SnSe (space group P63/mmc)
functional: PBE
mass per unit volume: 5.795 g/cm3
nearest-neighbor distance averaged over all atoms: 3.054 Å
lattice constant a: 4.176 Å
unit-cell edge length c: 7.500 Å
average nearest-neighbor distance at the 6-coordinate Sn site: 3.054 Å
experimental value: SnSe (orthorhombic, Pnma): density 6.179 g/cm³ (300 K)

Ga6PAs5 (space group P3m1, trigonal)
functional: PBEsol
mass per unit volume: 5.128 g/cm3
nearest-neighbor distance averaged over all atoms: 2.425 Å
lattice constant a: 3.978 Å
unit-cell edge length c: 19.47 Å
average nearest-neighbor distance at the 4-coordinate Ga site: 2.435 Å

Li4ScNbN4 (space group P2/m, monoclinic)
functional: PBEsol
mass per unit volume: 3.923 g/cm3
nearest-neighbor distance averaged over all atoms: 2.027 Å
lattice constant a: 5.388 Å
length of lattice vector b: 3.169 Å
unit-cell edge length c: 5.495 Å
β (conventional cell): 90.25 degrees

Sr2HfSnS6 (space group P-3m1, trigonal)
functional: PBEsol
mass per unit volume: 4.658 g/cm3
nearest-neighbor distance averaged over all atoms: 2.650 Å
lattice constant a: 6.725 Å
unit-cell edge length c: 6.051 Å
average nearest-neighbor distance at the 6-coordinate Hf site: 2.537 Å

BN (space group P-6m2, hexagonal)
functional: PBEsol
mass per unit volume: 3.565 g/cm3
nearest-neighbor distance averaged over all atoms: 1.799 Å
lattice constant a: 2.453 Å
unit-cell edge length c: 2.218 Å
minimum distance from B to any other atom: 1.799 Å
experimental value: BN (phase not stated): density 2.27 g/cm³ (ceramic)

Zr2S3Se (space group Cm)
functional: PBE+D3(BJ)
mass per unit volume: 4.458 g/cm3
nearest-neighbor distance averaged over all atoms: 2.541 Å
length of lattice vector b: 3.560 Å
unit-cell edge length c: 6.168 Å
β (conventional cell): 100.0 degrees
average nearest-neighbor distance at the 6-coordinate Zr site: 2.607 Å

TaMoTe4 (space group P2/m, monoclinic)
functional: r2SCAN+rVV10
mass per unit volume: 8.160 g/cm3
nearest-neighbor distance averaged over all atoms: 2.753 Å
lattice constant a: 6.276 Å
length of lattice vector b: 3.620 Å
unit-cell edge length c: 7.052 Å
β (conventional cell): 90.03 degrees

YAlO3 (space group R3m)
functional: PBEsol
mass per unit volume: 4.485 g/cm3
nearest-neighbor distance averaged over all atoms: 2.004 Å
lattice constant a: 3.406 Å
unit-cell edge length c: 36.25 Å
mean radius of the first coordination shell around the yttrium site: 2.193 Å
experimental value: YAlO3 (Pnma): density 5.37 g/cm³ (298 K, Ce-activated)

cubic CsGeI3 (space group Pm-3m, cubic)
functional: PBEsol
mass per unit volume: 4.810 g/cm3
nearest-neighbor distance averaged over all atoms: 3.179 Å
lattice constant a: 5.871 Å
average nearest-neighbor distance at the 6-coordinate Ge site: 2.936 Å
experimental value: a = 6.05 Å (cubic perovskite, 573 K)

W3NbS8 (space group P-6m2, hexagonal)
functional: PBE+D3(BJ)
mass per unit volume: 7.064 g/cm3
nearest-neighbor distance averaged over all atoms: 2.421 Å
lattice constant a: 3.188 Å
unit-cell edge length c: 24.07 Å
average nearest-neighbor distance at the 6-coordinate Nb site: 2.441 Å

SrAg2Ge2 (space group I4/mmm)
functional: r2SCAN
mass per unit volume: 6.934 g/cm3
nearest-neighbor distance averaged over all atoms: 2.728 Å
lattice constant a: 4.459 Å
unit-cell edge length c: 10.81 Å
average nearest-neighbor distance at the 4-coordinate Ag site: 2.673 Å
experimental value: a = 4.45, c = 10.85 Å (single crystal, single-crystal X-ray diffraction)

TiMoN2 (space group P3m1)
functional: PBE
mass per unit volume: 7.175 g/cm3
nearest-neighbor distance averaged over all atoms: 2.149 Å
lattice constant a: 2.875 Å
unit-cell edge length c: 22.23 Å

WZ AlAs
functional: PBE
mass per unit volume: 3.593 g/cm3
nearest-neighbor distance averaged over all atoms: 2.480 Å
lattice constant a: 4.045 Å
unit-cell edge length c: 6.647 Å
average nearest-neighbor distance at the 4-coordinate Al site: 2.482 Å
experimental value: AlAs (F-43m): density 3.73 g/cm³ (300 K)

CoAl (space group R-3m, rhombohedral)
functional: PBEsol
mass per unit volume: 5.962 g/cm3
nearest-neighbor distance averaged over all atoms: 2.468 Å
lattice constant a: 2.680 Å
unit-cell edge length c: 11.54 Å
minimum distance from Co to any other atom: 2.468 Å
experimental value: CoAl (cubic, Pm-3m): density 6.04 g/cm³ (theoretical density)

Hf2MoN3 (space group I4/mmm, tetragonal)
functional: PBEsol
mass per unit volume: 12.52 g/cm3
nearest-neighbor distance averaged over all atoms: 2.163 Å
lattice constant a: 3.132 Å
unit-cell edge length c: 13.39 Å
average nearest-neighbor distance at the 6-coordinate Mo site: 2.238 Å

BaZrO2I2 (space group P4mm, tetragonal)
functional: PBE+D3(BJ)
mass per unit volume: 5.795 g/cm3
nearest-neighbor distance averaged over all atoms: 2.629 Å
lattice constant a: 3.888 Å
unit-cell edge length c: 9.749 Å
average nearest-neighbor distance at the 4-coordinate Ba site: 2.664 Å